Nd2NiPtO6 (P21/c), (111) surface by r²SCAN => E_surf 1.57 J m-2
BiRuF₇ (I4/m, tetragonal) by r2SCAN+rVV10 => V/N 14.5 Å³/atom
CsKSe (Pnma, orthorhombic) by r²SCAN => shear modulus G 8 GPa, Young's modulus of elasticity 21 GPa
wurtzite lithium bromide by HSE06 => calculated smallest direct band-gap energy Eg,dir 6.15 eV; vs experiment: LiBr (Fm-3m): band gap = 7.6 eV
VRu₃Rh₂Ir₂ (Fmmm, orthorhombic) by r²SCAN => shear modulus G 204 GPa, Young's modulus of elasticity 505 GPa
KSbO₂ (C2/c, monoclinic), light: 405, lifetime: 1, gap: HSE06, bands: semilocal by HSE06, with r2SCAN's spin-orbit correction => calculated bandgap of the PV cell absorber 2.82 eV
SrSc₃As₃ (Cmcm, orthorhombic) by r²SCAN => formation energy from the elements -1.25 eV atom⁻¹
Bi₂RuO₅ (P1, triclinic) by r2SCAN+rVV10 => formation energy from the elements -1.27 eV atom⁻¹